Simulation summary

| compound | symmetry | system | functional | remark | volume [Å³/atom] | measured |
|---|---|---|---|---|---|---|
| orthorhombic MgHg<sub>2</sub>ZnTe<sub>4</sub> | Pmm2 | - | MACE-MPA-0 (machine-learned potential) | - | 34.6 | - |
| tetragonal Mg<sub>2</sub>HfZrO<sub>6</sub> | I4/m | - | PBE | - | 12.5 | - |
| orthorhombic AuPd<sub>2</sub>Sn | Ama2 | - | PBEsol | - | 16.5 | - |
| orthorhombic In<sub>2</sub>AuSb<sub>3</sub> | Imm2 | - | PET-OMat-S (machine-learned potential) | - | 34.3 | - |
| tetragonal In<sub>2</sub>NAs | P-4m2 | - | revPBE+D3(BJ) | - | 21.5 | - |
| epsilon-In<sub>2</sub>S<sub>3</sub> | - | - | PBEsol | - | 21.9 | volume 21.83 Å³/atom (diffraction) |
| trigonal Hf<sub>2</sub>ZrSSe<sub>5</sub> | P3m1 | (0001) in-plane biaxial strain of +1.5% | PET-OMat-S+D3(BJ) (machine-learned potential) | - | 24.4 | - |
| monoclinic PtPdNi<sub>2</sub>Ge<sub>4</sub> | Pm | -0.75% strain applied along the [010] axis | PET-OMat-S (machine-learned potential) | - | 15.2 | - |
| TiNiGeSi | Pm | - | PET-OMat-S (machine-learned potential) | - | 14.4 | - |
| fluorite-type CoSi<sub>2</sub> | - | +2.4% strain applied along the [111] axis | CHGNet 0.3.0 (machine-learned potential) | - | 12.9 | unstrained CoSi2 (Fm-3m): volume 12.87 Å³/atom (diffraction) |
| Y2Te2S | R-3m | - | PBE+D3(BJ) | - | 28.9 | - |
| trigonal InGaN<sub>2</sub> | P3m1 | (0001) in-plane biaxial strain of +1% | SevenNet-l3i5 (machine-learned potential) | - | 14.1 | - |
| KScTi2O6 | Amm2 | at 10 GPa | PET-MAD-S 1.6 (machine-learned potential) | - | 11.0 | - |
| monoclinic Pd<sub>2</sub>Ni<sub>2</sub>SiGe<sub>3</sub> | Pm | - | PBEsol | - | 14.2 | - |
| MnPtNi2 | Pmm2 | +1% biaxial strain in the (001) plane | SevenNet-0 (machine-learned potential) | doubtful: this method may have relaxed the cell to another structure than the given one | 12.6 | - |
| cubic RbPbI<sub>3</sub> | - | - | SevenNet-0 (machine-learned potential) | - | 51.9 | - |
| orthorhombic Sn<sub>4</sub>SiGe<sub>5</sub> | Imm2 | - | PET-OMAD-S (machine-learned potential) | - | 27.0 | - |
| Pd3Fe | P4/mmm | - | MACE-MPA-0 (machine-learned potential) | not the ground state | 14.8 | - |
| rhombohedral Cs<sub>4</sub>BaBr<sub>6</sub> | R-3c | - | PBEsol | - | 41.1 | - |
| Na4AgAlSn2 | C2/m | +2% uniaxial strain along [001] | PET-OMAD-S (machine-learned potential) | - | 26.3 | - |
| monoclinic MgGeN<sub>2</sub> | P2<sub>1</sub>/c | (010) in-plane biaxial strain of +2% | PBEsol | - | 12.7 | - |
| hexagonal InGaTe<sub>2</sub> | P-6m2 | - | PBEsol+D3 | - | 32.0 | - |
| sulvanite Cu3NbS4 | P-43m | - | r2SCAN | - | 20.6 | volume 20.80 Å³/atom (294 K, diffraction) |
| orthorhombic HfZr<sub>2</sub>SnO<sub>8</sub> | Pmm2 | - | PBEsol | - | 11.2 | - |
| tetragonal Al<sub>2</sub>PAs | P-4m2 | +2% strain applied along the [110] axis | PBE | - | 22.4 | - |
| tetragonal ZrW<sub>2</sub>N<sub>3</sub> | I4/mmm | - | r2SCAN | - | 10.7 | - |
| orthorhombic TaZn<sub>2</sub> | Cmmm | - | PET-OMat-S (machine-learned potential) | - | 15.6 | - |
| ZnSiN2 | P-6m2 | - | LDA | - | 11.1 | - |
| monoclinic KAgH<sub>2</sub>O<sub>2</sub> | Pm | - | PBE | - | 14.4 | - |
| tetragonal HfSn<sub>3</sub>O<sub>6</sub> | P4/mmm | - | PBEsol | - | 13.6 | - |
| orthorhombic Ti<sub>2</sub>TaMoSi<sub>4</sub> | Pmm2 | (001) in-plane biaxial strain of -1.5% | PBE | - | 15.0 | - |
| trigonal TiO<sub>2</sub> | P3<sub>2</sub>21 | (0001) in-plane biaxial strain of +0.75% | rigid-ion Morse (force field) | - | 19.3 | unstrained TiO2 (P42/mnm): volume 10.41 Å³/atom (diffraction) |